Simulation summary

PBE predicts that magnesium metavanadate (space group #12) (+1.6% uniaxial strain along [100]) has a theoretical minimum direct band gap of 2.676 eV.

PBEsol gives Zr2PbSiO8 (space group #82) (on the lattice of Zr2GeSiO8) a theoretical minimum direct band gap of 2.623 eV.

RPBE gives YLuSi2O7 (space group #5) (+1.5% uniaxial strain along [010]) a theoretical minimum direct band gap of 5.116 eV.

PBEsol predicts that Pb2TiHfO6 (space group #38) has a theoretical minimum direct band gap of 2.247 eV.

HSE06@PBE gives tantala (space group #65) (-1% biaxial strain in the (001) plane) a theoretical minimum direct band gap of 4.540 eV. Experimentally, unstrained Ta2O5 (Amm2) has a band gap of 4.0 eV (powder, diffuse reflectance).

PBE+D3(BJ) predicts that Cd2ZnCl6 (space group #12) (+1.6% biaxial strain in the (010) plane, other dimensions held) has a theoretical minimum direct band gap of 3.687 eV.

GW (G0W0 from PBE) predicts that anatase-type stannic oxide (-4.5% biaxial strain in the (100) plane, other dimensions held) has a theoretical minimum direct band gap of 4.784 eV. Experimentally, SnO2 (P42/mnm) has a band gap of 3.6 eV (n-type).

r2SCAN predicts that Al3Ga3As4P2 (space group #8) has a theoretical minimum direct band gap of 1.768 eV.

PBEsol predicts that YGaN2 (space group #115) has a theoretical minimum direct band gap of 1.746 eV.

HSE06@PBE gives Mo2SSe2Te (space group #6) (-3% uniaxial strain along [010], other dimensions held) a theoretical minimum direct band gap of 1.323 eV.

PBE0 predicts that Cu2HgSiSe4 (space group I-4) (at 4 GPa) has a theoretical minimum direct band gap of 2.071 eV.

HSEsol predicts that disodium oxide (space group #224) (at 2 GPa) has a theoretical minimum direct band gap of 1.882 eV.

HSE06@PBE predicts that InGa5As6 (space group #25) has a theoretical minimum direct band gap of 0.958 eV.

LAK gives hafnium titanate (space group #31) a theoretical minimum direct band gap of 4.182 eV.

HSE06@PBE gives Y2InGaO6 (space group P-6m2) (+2% uniaxial strain along [1-100], other dimensions held) a theoretical minimum direct band gap of 4.103 eV.

LDA (VWN) gives Na2HfMoO6 (space group R3) a theoretical minimum direct band gap of 1.814 eV.

HSE06@PBE predicts that CdZnSnO4 (space group #74) (-3% uniaxial strain along [100]) has a theoretical minimum direct band gap of 2.080 eV.

PBE0 gives Rb2TaNbO6 (space group #225) a theoretical minimum direct band gap of 3.744 eV.

RPBE gives beta-cesium chloride (+2% uniaxial strain along [110]) a theoretical minimum direct band gap of 4.795 eV. In the lab, unstrained CsCl (CsCl type, Pm-3m) shows a band gap of 8.3 eV (mostly low-temperature values).

GW (G0W0 from PBE) gives WMoS2Te2 (space group P3m1) a theoretical minimum direct band gap of 1.713 eV.

PBE0@PBE predicts that Sn3GeO8 (space group #12) has a theoretical minimum direct band gap of 3.026 eV.

PBE0@PBE gives Ge2SiN4 (space group P21/m) (-1.5% biaxial strain in the (001) plane) a theoretical minimum direct band gap of 5.344 eV.

PBE gives Ba2PbSn3O9 (space group P4/mmm) (+2.4% shear strain between [100] and [001]) a theoretical minimum direct band gap of 1.233 eV.

HSE06@PBE predicts that HZO (space group #164) (+2.25% shear strain between [1-100] and [11-20]) has a theoretical minimum direct band gap of 6.242 eV.